face-centered cubic copper
functional: GFN1-xTB (tight binding)
G_VRH: 19.02 GPa
Hill Young's modulus E_H: 52.45 GPa
elastic modulus C11: 87.65 GPa
elastic modulus C12: 64.14 GPa
elastic modulus C44: 26.27 GPa
lab value: shear modulus = 48.3 GPa (293 K, isotropic aggregate), Young's modulus = 125 GPa (annealed), C11 = 168.4 GPa (fcc), C12 = 125 GPa (fcc), C44 = 75 GPa (cubic, single crystal, 298 K)

Fe3Al [Fm-3m]
functional: PBE
net magnetic moment μ: 1.52 μB/atom
lab value: saturation moment per atom = 1.3 μB

Rb2SrCaBr6 [P2_1/c]
functional: PBE
volume per atom: 38.3 Å³/atom

RuBr3 (ruthenium tribromide) [P6_3/mcm], under biaxial strain of -1.2% in the (0001) plane
functional: r2SCAN+rVV10
DOS within ~0.2 eV of E_F: 0.694 states/eV per atom

CaAl2Si2-type BaCd2As2
functional: PBEsol
remark: doubtful: the gap is so narrow that the bands may be crossed or inverted
calculated VBM–CBM gap: 0.03 eV
lab value: band gap = 0.73 eV (powder, photoluminescence)

NaInRe2O8 [I-4]
functional: PBEsol
remark: without LO-TO splitting
highest optical phonon frequency at Γ: 949 cm^-1

AgNaBeF4 [P6_3]
functional: PBEsol
conduction-band effective mass: 0.61 mₑ

InAlB2Sb4 [Cm], -3% biaxial strain in (001), no Poisson relaxation
functional: PBEsol
calculated VBM–CBM gap: 0.00 eV